BaGd2PdO5 (P4/mbm): calculated and measured properties

Lattice constant c. Calculations give 5.833 Å with DFT (PBEsol) and 5.928 Å with PBE+U. Experiment gives 5.873 Å (diffraction).

Lattice constant a. Calculations give 6.667 Å with PBE+U and 6.554 Å with DFT (PBEsol). Experiment gives 6.608 Å (diffraction).

Volume. Calculations give 14.56 Å³/atom with DFT (PBE), 14.37 Å³/atom with SevenNet-0+D3(BJ) (machine-learned potential), 14.64 Å³/atom with PBE+U, 13.92 Å³/atom with DFT (PBEsol) and 14.27 Å³/atom with DFT (r2SCAN). Measurements give 14.25 Å³/atom (diffraction).